r2SCAN run on γ-Y2Si2O7 (space group P21/c) finished: volume = 12.9 Å^3/atom [experimental value: Y2Si2O7 (C2/m): volume = 12.91 Å³/atom (100 K, diffraction)]
MACE-MPA-0 (machine-learned potential) run on rock salt GaP finished: volume = 16.8 Å^3/atom [experimental value: GaP (F-43m): volume = 20.24 Å³/atom (diffraction)]
PBE run on Cs2RbGa9 (space group I-4m2) finished: volume = 27.1 Å^3/atom
PBEsol run on TaWN2 (space group P3m1) finished: volume = 12.2 Å^3/atom
PBE run on ordered Mg0.75Zn0.25Te (space group P-43m) finished: volume = 33.2 Å^3/atom
PBEsol run on Cu4Mn2SnPtS8 (space group Amm2) finished: volume = 18.5 Å^3/atom
PBE run on CdZnSe2 (space group Pmn21) finished: volume = 26.5 Å^3/atom
PBE run on CuBiOTe (space group P4/nmm) finished: volume = 20.0 Å^3/atom
PBEsol run on Cd2ZnO3 (space group C2/m) finished: volume = 12.0 Å^3/atom
PBE run on ordered NaTa0.5Nb0.5O3 (space group R-3) finished: volume = 12.2 Å^3/atom
PBE run on MgZn3O4 (space group R-3m) finished: volume = 10.0 Å^3/atom
EAM (force field) run on hcp Pd (space group P63/mmc) finished: volume = 14.8 Å^3/atom [experimental value: Pd (Fm-3m): volume = 14.71 Å³/atom (diffraction)]
SevenNet-l3i5 (machine-learned potential) run on Mg2ZnCd3O6 (space group Cm) finished: volume = 14.6 Å^3/atom
LDA run on fluorite-type CoSi2 finished: volume = 12.3 Å^3/atom [experimental value: volume = 12.87 Å³/atom (diffraction)]
PET-OMat-S (machine-learned potential) run on Co2NiSn2S2 (space group C2/m) finished: volume = 16.0 Å^3/atom
PBE run on ordered ZnSn0.25Ge0.75O3 (space group Cm) finished: volume = 14.9 Å^3/atom